First-principles data

In experiments on Th2Ni17 (P63/mmc), the volume is 13.00 Å³/atom (diffraction). At the r2SCAN level, Th2Ni17 (P6_3/mmc, #194) shows an atomic volume of 12.5 A^3/atom. According to r2SCAN, Hf7SiO16 (P1, #1) has a calculated fundamental gap including spin–orbit effects of 4.96 eV. According to r2SCAN, Th2TaVN6 (P21/c) has an atomic volume of 12.3 A^3/atom. According to r²SCAN+rVV10, CaTeSe2 (P4/mmm, #123) has an abs. cross section per particle volume (small sphere in water, 400–700 nm) of 76 μm²/μm³ and an abs. cross section per particle volume (small sphere in water, 700–1350 nm) of 0.61 μm²/μm³. At the r2SCAN level, TaRh2Ir (P4/mmm, #123) shows a B_0 of 308 GPa. At the r2SCAN level, DyPt4In4 (P6_3/mmc, #194) shows a mean Bader atomic volume of dysprosium of 15.5 Å³, a mean Bader atomic volume of platinum of 23.1 Å³ and a mean Bader atomic volume of indium of 18.2 Å³. According to r2SCAN, ordered Sc5Ge1.5Si1.5 (P-62m, #189) has a bare intraband plasma frequency ħω_p of 1.74 eV, a smallest eigenvalue of the unscreened plasma frequency tensor of 1.59 eV, a lowest bulk plasmon energy of 15.53 eV, a total solar absorptance of an opaque surface of 50 %, a luminous transmittance of a 10 nm thick film of 24 % and a width of the energy range where the principal components of Re ε differ in sign of 0.00 eV. At the HSE06 level, CsSbS2 (P21/c) shows a calculated band gap E_g of 2.62 eV. According to r²SCAN+U, CrV(PO4)2 (P1) has an electron band mass of 18.00 m₀. At the HSE06 level, NbPtSe5 (Cmcm) shows a calculated band gap E_g of 0.00 eV. At the r2SCAN level, TaPt (P4/mmm, #123) shows a bare intraband plasma frequency ħω_p of 6.56 eV, a smallest eigenvalue of the unscreened plasma frequency tensor of 6.24 eV, a lowest bulk plasmon energy of 14.32 eV, a plasmonic figure of merit −ε′/ε″ at 633 nm of 0.14, a total solar absorptance of an opaque surface of 38 % and a luminous transmittance of a 10 nm thick film of 16 %. At the r2SCAN level, CaLaY2In4 (R-3m, #166) shows a calcium 3d density of states at the Fermi energy per eV per calcium atom of 0.32, a lanthanum 5d density of states at the Fermi energy per eV per lanthanum atom of 0.57, a lanthanum 4f density of states at the Fermi energy per eV per lanthanum atom of 0.099, an yttrium 4d density of states at the Fermi energy per eV per yttrium atom of 0.67, an indium 5s density of states at the Fermi energy per eV per indium atom of 0.054 and an indium 5p density of states at the Fermi energy per eV per indium atom of 0.26. At the r2SCAN level, Ni2ZnP (Pnma, #62) shows an ε_2 at 3 eV excluding the intraband (Drude) term of 13 and an ε_2 at 5 eV excluding the intraband (Drude) term of 8.9. According to r²SCAN+rVV10, Rb2ReCl4F2 (C2/m, #12) has a net spin moment of 0.00 μ_B/atom. At the r²SCAN+rVV10 level, ordered Cs0.5Li0.5PuSe2 (Cmcm, #63) shows an electron DOS effective mass of 10 m₀, an effective density of states for electrons at T = 300 K of 8.2e+20 per cm³, an energy difference from the first conduction band to the next with the same spin of 0.00 eV, a hole eff. mass of 5.4 m₀, a density of states effective mass of holes of 4.3 m₀ and a hole effective density of states (Nv) at 300 K of 2.2e+20 per cm³. According to r²SCAN+U shifted to the HSE06 gap, Na2NiPtO4 (P2/m) has a n(0) of 2.13, a high-frequency dielectric constant of 4.56, a real part of the complex refractive index at 589 nm of 2.21, a birefringence Δn at long wavelengths of 0.220, a 589 nm birefringence of 0.251 and a photon energy hν at the 1 per micron onset of direct absorption of 3.13 eV. According to r²SCAN+rVV10, NaAc2US6 (R3, #146) has a nearest-neighbour bond length d(U–S) of 2.60 Å, a nearest-neighbour bond length d(Na–S) of 2.73 Å and a nearest-neighbour bond length d(Ac–S) of 2.95 Å. According to r²SCAN with spin–orbit coupling, Rb2Ce2MgSe6 (C2/m, #12) has a valence-band spin-splitting energy of 0.00 meV, a valence-band spin-splitting coefficient α of 0.00 eV Å, a conduction-band spin splitting Δ_c of 0.00 meV and a coefficient α of the linear-in-k spin splitting in the conduction band of 0.00 eV Å. At the r2SCAN level, RbCdBrCl2 (P4/mmm) shows a r²SCAN bandgap excluding SOC of 2.11 eV. According to r²SCAN+rVV10, Fr5TlCl6 (C2/m, #12) has an EFG V_zz (Tl) of 1.11 ×10²¹ V/m² and an asymmetry parameter η of the Tl EFG tensor of 0.18. According to r²SCAN+rVV10, Pr2BiN (P4/nmm) has a ρ × λ (worst axis) of 113 ×10⁻¹⁶ Ω m². At the r2SCAN level, Pt6AgIn8 (R-3, #148) shows a nearest-neighbour bond length d(Pt–In) of 2.71 Å and a nearest-neighbour bond length d(Pt–Ag) of 2.87 Å. According to r2SCAN, NbVC2 (R-3m, #166) has a DOS at E_F of 0.39 per eV per atom. According to r2SCAN, TiWAs4 (Cm, #8) has an atomic volume of 17.3 A^3/atom. According to HSE06, CoP4O12 (P-1) has a calculated band gap E_g of 2.93 eV. At the r2SCAN level, V4W3Cr2 (C2/m, #12) shows a shear modulus of elasticity of 75.0 GPa, a Young's modulus (Y) of 205 GPa, a Poisson's ratio σ of 0.36, a ρ_calc of 11.6 g/cm3, an incompressibility K of 251 GPa and an A_U of 0.84. At the r2SCAN level, CaAuSi (C2/m, #12) shows an abs. cross section per particle volume (small sphere in water, 400–700 nm) of 17 μm²/μm³ and an abs. cross section per particle volume (small sphere in water, 700–1350 nm) of 6.1 μm²/μm³. At the r²SCAN+U level, K3YPu2O9 (C2, #5) shows an occupation n_3p per K atom of 6.0, a barycentre of the filled part of the K 3p band referenced to the valence band edge E_v of -12.15 eV, an occupation n_4d per Y atom of 1.2, a barycentre of the filled part of the Y 4d band referenced to the valence band edge E_v of -2.57 eV, an occupation n_6d per Pu atom of 1.6 and a barycentre of the filled part of the Pu 6d band referenced to the valence band edge E_v of -3.43 eV. According to r2SCAN, La3Zn8In3 (Immm, #71) has a B_0 of 68 GPa. According to r2SCAN, Ca2Cu3In (Fmmm) has an EFG V_zz (In) of 12.2 ×10²¹ V/m², an asymmetry parameter η of the In EFG tensor of 0.11, an In quadrupolar coupling magnitude of 229 MHz and a max. NQR freq. (In) of 38.1 MHz. According to r²SCAN shifted to the HSE06 gap with spin–orbit coupling, TlBiZn2Cl8 (R-3, #148) has a refractive index at 589 nm (E ⊥ c) of 2.08 and a n_c(589 nm) of 2.09. According to r2SCAN, Ni4ZnGa (C2/m, #12) has a mean Bader atomic volume of nickel of 11.4 Å³, a mean Bader atomic volume of zinc of 10.9 Å³ and a mean Bader atomic volume of gallium of 11.3 Å³.